Simulation summary

- IrO2 (iridium oxide) in P42/mnm, -2.4% (001) biaxial strain: BLYP calculated Eg 0.00 eV [observed: unstrained IrO2 (rutile, P42/mnm): band gap = 0 eV (metallic, no gap)]
- VWN in R3m: DFT-r2SCAN N(E) within ~0.2 eV of EF 0.583 states/eV per atom, mean Fermi velocity ⟨vF⟩ 3.242 10⁵ m/s, orientationally averaged unscreened plasma frequency 3.955 eV, Drude ħω_p (ab-plane component) 3.904 eV, c-axis Drude plasma frequency 4.054 eV, direction-averaged ρλ 10.75 10⁻¹⁶ Ω m²
- PdTiSi in P4/nmm: DFT-PBEsol formation enthalpy -0.42 eV atom⁻¹
- hcp cadmium: DFT (LDA) N(E) within ~0.2 eV of EF 0.221 states/eV per atom, mean Fermi velocity ⟨vF⟩ 14.10 10⁵ m/s
- ordered Si0.5Ge0.5 in P-3m1, uniaxial strain ε = +1.2% along [0001]: MACE-MPA-0 (machine-learned potential) mean atomic volume 22.1 A^3/atom
- rock salt niobium carbide in Fm-3m, +1.6% (001) biaxial strain: MEAM (force field) energy relative to the unstrained structure 10.38 meV/atom, mean in-plane stress σ∥ (positive = tensile) 8.474 GPa
- TiCsBr3 in P63/mmc: DFT (LDA) (remark: doubtful) electron spin polarization in an energy window around EF 78.45 %, highest spin moment of any atom 1.291 μ_B
- rutile SnO2 in P42/mnm: DFT-PBE mean atomic volume 12.6 A^3/atom [observed: volume = 11.92 Å³/atom (diffraction)]
- diamond cubic tin, at p = 2 GPa: PET-OMAD-S (machine-learned potential) bulk elastic modulus 47 GPa [observed: Sn (Fd-3m) at ambient pressure: bulk modulus = 42.5 GPa (semiconducting form)]
- ordered ZnS0.5Te0.5 in R3m: Stillinger-Weber (force field) mean atomic volume 24.3 A^3/atom
- ScCaGeH in P-6m2: DFT-r2SCAN N(E) within ~0.2 eV of EF 0.086 states/eV per atom
- SnCuAg in F-43m: revPBE (remark: without LO-TO splitting) top zone-centre optical mode 175 cm⁻¹
- ordered Na0.25Li1.75Se in P-43m: PET-OMAD-S (machine-learned potential) formation enthalpy -1.21 eV atom⁻¹
- Pd3Lu in Pm-3m: rev-vdW-DF2 N(E) within ~0.2 eV of EF 0.620 states/eV per atom, mean Fermi velocity ⟨vF⟩ 3.988 10⁵ m/s
- VZrC2 in P4/mmm: DFT-PBEsol Debye characteristic temperature from elastic data 795.6 K
- rock-salt SnAs in Fm-3m: AM05 (remark: doubtful) N(E) within ~0.4 eV of EF 0.341 states/eV per atom
- CuRu in P-6m2: PET-OMAD-S (machine-learned potential) mean atomic volume 12.6 A^3/atom
- VWC2 in P-6m2: DFT-r2SCAN Debye characteristic temperature from elastic data 660.9 K
- zinc-blende ZnS in F-43m: DFT-PBEsol bulk elastic modulus 80 GPa [observed: bulk modulus = 77.1 GPa (sphalerite, 298 K, adiabatic, from single-crystal constants)]
- marcasite iron disulfide in Pnnm, uniaxial strain ε = +3% along [001]: DFT-PBEsol lowest optical phonon frequency at Γ (imaginary shown as negative) 207.1 cm⁻¹, isotropic average of the lattice thermal conductivity tensor at 300 K 57.88 W m-1 K-1, direction-averaged lattice contribution to the thermal conductivity at 300 K with every element isotopically pure 62.60 W m-1 K-1 [observed: unstrained FeS2 (Pa-3): thermal conductivity = 48 W/(m K) (300 K, steady-state longitudinal heat flow)]
- CdZnTe2 in P-4m2: MS2 electron band mass 0.09 mₑ
- NbHf2CN2 in P3m1: DFT-r2SCAN formation enthalpy -1.49 eV atom⁻¹
- rock salt strontium selenide, -2.4% [110] uniaxial strain, lateral dimensions fixed: DFT-PBEsol (remark: doubtful) electron band mass 0.36 mₑ
- θ-TaN in P-6m2: MS2 mean atomic volume 10.7 A^3/atom [observed: volume = 10.78 Å³/atom (diffraction)]
- B2 LaMg, uniaxial strain ε = +1% along [001]: DFT-r2SCAN N(E) within ~0.2 eV of EF 1.016 states/eV per atom, mean Fermi velocity ⟨vF⟩ 3.473 10⁵ m/s, orientationally averaged unscreened plasma frequency 3.557 eV, Drude ħω_p (ab-plane component) 3.527 eV, c-axis Drude plasma frequency 3.614 eV, direction-averaged ρλ 16.01 10⁻¹⁶ Ω m²
- Na4Cl3F in Pm-3m: DFT-PBEsol density 2.234 g/cm^3, average distance from each atom to its closest neighbor 2.723 angstrom, a-axis length 5.446 angstrom, average distance between Cl and its 6 nearest neighbours 2.723 angstrom, average distance between F and its 6 nearest neighbours 2.723 angstrom
- NaLi5Sb2 in P3m1: PET-OMAD-S (machine-learned potential) mean atomic volume 20.8 A^3/atom
- CuAl in P2/m, on the lattice of AgAl: DFT-r2SCAN calculated Eg 0.00 eV [observed: unstrained CuAl (C2/m): band gap = 0 eV (metallic, no gap)]
- ZrTa2C3 in P-3m1: DFT (LDA) N(E) within ~0.2 eV of EF 0.295 states/eV per atom
- WSeTe in R3m: PET-OMat-S+D3(BJ) (machine-learned potential) mean atomic volume 22.2 A^3/atom
- Mg2SiO4 in Fd-3m: PBE+D3(BJ) calculated minimum direct band gap 4.913 eV [observed: Mg2SiO4 (forsterite, olivine, Pnma): band gap = 8.8 eV (approximate)]
- AlBNP in P3m1, uniaxial strain ε = -1% along [1-100]: PBEsol on HSE06 bands+SOC electron mobility (directional average, 300 K) 354.3 cm2/V·s, electron mobility along the stress direction at 300 K 292.6 cm2/V·s, electron mobility μe at 300 K averaged over directions normal to the stress axis 385.1 cm2/V·s, p-type carrier mobility at 300 K (orientational average) 249.8 cm2/V·s, μh along the stress axis at 300 K 469.0 cm2/V·s, 300 K mobility of holes averaged over directions perpendicular to the stress 140.2 cm2/V·s